## La3CdAl3Ge2 [P-62m]
HISS+SOC results
cell volume per atom: 24 Å³ per atom

## Be₂SnSiAs₄ [#82], +0.8% biaxial strain in the (110) plane
HISS results
remark: without LO-TO splitting
top zone-centre optical mode: 554 cm-1

## ZrPtO4 [I41md]
HSEsol results
bulk modulus: 256 GPa

## SrCd₂Bi₂ [#164]
r²SCAN+SOC results
cell volume per atom: 33 Å³ per atom

## MgHg2Cd2S5 [Imm2]
DFT-PBEsol results
heat of formation: -0.6 eV per atom

## CaSn₂Se₃ [#164]
DFT-PBEsol results
remark: doubtful: the gap is so narrow that the bands may be inverted
conduction-band effective mass: 0.14 m_0

## mohite (Cu₂SnS₃)
DFT-PBEsol results
remark: without LO-TO splitting
top zone-centre optical mode: 347 cm-1

## Ir4GeSi [P4/mmm]
MACE-MPA-0 (machine-learned potential) results
bulk modulus: 234 GPa

## Al₅N₃O₃ [#25]
SevenNet-0 (machine-learned potential) results
cell volume per atom: 12 Å³ per atom

## TaTiGe₂Si₂ [#38]
DFT (LDA) results
electronic density of states near the Fermi level (within about 0.2 eV): 0.508 states/eV per atom

## Ru₂Ir₃Ag [#123]
DFT (r2SCAN) results
lowest zone-centre optic mode frequency (negative when imaginary): 72.52 cm-1

## SrAlZn₂Ga [#44]
PET-OMAD-S (machine-learned potential) results
remark: without LO-TO splitting
top zone-centre optical mode: 245 cm-1

## SrZnSeO₅ [#15]
r²SCAN+D3(BJ)-ATM results
hole effective mass (harmonic mean over directions): 2.122 m_0

## InGaAl₂P₄ [#111], +0.8% uniaxial strain along [001]
DD-r²SCANH results
calculated E_g (direct): 2.387 eV

## BaCaS₄ [#13]
DFT-PBEsol results
cell volume per atom: 25 Å³ per atom

## PtPdNi₄ [#216]
hybrid DFT (HSE06) results
calculated band gap E_g: 0.0 eV

## BiSb₃Te₄S₂ [#6]
rVV10 results
shear modulus (VRH average): 19.75 GPa
aggregate Young's modulus Y (VRH): 49.71 GPa
highest Gamma-point phonon wavenumber of the calculated cell: 187.0 cm-1
mixing energy relative to Bi₂Te₂S and Sb₂Te₂S in the R-3m structure: 1.194 meV/atom
ν (Hill average): 0.258

## WMoGeSi3 [P4/mmm]
DFT (r2SCAN) results
electronic density of states near the Fermi level (within about 0.4 eV): 0.105 states/eV per atom

## HfTi₂Mo [#71]
MACE-MPA-0 (machine-learned potential) results
bulk modulus: 131 GPa

## β-GaS [#194], +2% uniaxial strain along [11-20]
HSE06+D3 results
cell volume per atom: 22 Å³ per atom
experiment: unstrained GaS (P63/mmc): volume = 21.57 Å³/atom (diffraction)

## reidite (ZrSiO4) [I41/a]
DFT (r2SCAN) results
unit cell dimension a: 4.738 Å
lattice constant c: 10.53 Å
calculated density: 5.147 g/cm^3
average nearest-neighbour interatomic distance: 1.732 Å
experiment: a = 4.734, c = 10.51 Å (diffraction), density = 5.16 g/cm³ (reidite, scheelite type)

## MgCdZn₂Te₄ [#38]
DFT (r2SCAN) results
cell volume per atom: 31 Å³ per atom

## GaAlO₃ [#160], at 0.5 GPa
PET-MAD-S 1.6+D3(BJ) (machine-learned potential) results
cell volume per atom: 10 Å³ per atom

## YAgSSe [#35]
MACE-MPA-0 (machine-learned potential) results
heat of formation: -1.3 eV per atom

## rutile SnO₂, +1.2% biaxial strain in the (110) plane
DFT (r2SCAN) results
strain-induced change in total energy: 5.751 meV/atom
half-trace of the in-plane stress tensor (compression negative): 6.190 GPa

## Ti₃Co [#71], +3% shear strain between [100] and [001]
DFT-PBEsol results
lowest zone-centre optic mode frequency (negative when imaginary): 145.1 cm-1

## Mg₃HgS₄ [#65]
optB86b-vdW results
calculated band gap E_g: 0.2 eV

## Al₂NP [#31], +1.5% biaxial strain in the (001) plane
TPSS results
cell volume per atom: 15 Å³ per atom

## 10H-SiC [P3m1], -0.5% uniaxial strain along [0001]
DFT-PBEsol results
lowest zone-centre optic mode frequency (negative when imaginary): 89.79 cm-1
mean high-frequency relative permittivity: 7.175
long-wavelength refractive index n_∞ averaged over polarisation directions: 2.679
Δn (n_e − n_o): 0.045
experiment: unstrained SiC (wurtzite, P63mc): refractive index = 2.654; unstrained SiC (α (4H or 6H)): size of the birefringence = 0.043 (single crystal, at 589 nm); unstrained SiC (α): electronic permittivity = 6.7 (from n squared)

## La₂RhPd [#38]
hybrid DFT (HSE06) results
heat of formation: -0.9 eV per atom

## ScAu₂Sn [#139]
PET-OMAD-S (machine-learned potential) results
remark: doubtful
heat of formation: -0.6 eV per atom

## Hg₃ZnSeTe₃ [#8]
PET-OMat-S (machine-learned potential) results
cell volume per atom: 33 Å³ per atom